MoAl (Fd3̄m); MS2; density of states within about 0.2 eV of the Fermi level: 0.277 states/eV per atom
Ga₄AsPSb₂ (I4̄); PET-OMat-S (machine-learned potential); energy of formation: -0.2 eV per atom
Cu₂AuIn (P4/mmm); PET-OMat-S (machine-learned potential); lowest optical phonon at the zone centre (negative if imaginary): 59.70 cm⁻¹
LuAsSSe₃ (P1); AM05; volume: 24 Å³ per atom
RhIrCu₄ (P4/mmm); PET-OMAD-S (machine-learned potential); lowest optical phonon at the zone centre (negative if imaginary): 74.52 cm⁻¹
BaHfAs2 (R-3m); rev-vdW-DF2; lowest optical phonon at the zone centre (negative if imaginary): 78.59 cm⁻¹
ScIn₂N₃ (P3̄m1); PET-OMat-S+D3(BJ) (machine-learned potential); volume: 12 Å³ per atom
RbSnAs (R3m); PBEsol0; computed band gap: 1.4 eV
ZrIrCoAl (F4̄3m); MACE-MPA-0 (machine-learned potential); lowest optical phonon at the zone centre (negative if imaginary): 157.8 cm⁻¹
In₂GaN₃ (P3m1); HISS; volume: 14 Å³ per atom
A15 Cr₃Ir; DFT (r2SCAN); computed band gap: 0.0 eV [expt.: band gap 0 eV (a metal, no gap)]
K₃BrCl₂F₆ (C2/m); PET-MAD-S 1.6 (machine-learned potential); volume: 23 Å³ per atom
Li₅Pd (P6̄2m); HISS+SOC (remark: without LO-TO splitting); top optical phonon: 417 cm⁻¹
hcp Au (P63/mmc); HSEsol; volume: 17 Å³ per atom [expt.: volume 17.77 Å³/atom (diffraction)]
ordered Mg₀.₅Hg₀.₅S (P4̄m2), -1% uniaxial strain along [100]; PBEsol on HSE06 bands+SOC; electron mobility at 300 K (mean over directions): 205.4 cm²/(V s); electron mobility at 300 K (along the stress): 199.0 cm²/(V s); electron mobility at 300 K (across the stress, on average): 208.6 cm²/(V s)
CaZnPb₂As₄ (I4̄); PET-OMat-S (machine-learned potential); volume: 31 Å³ per atom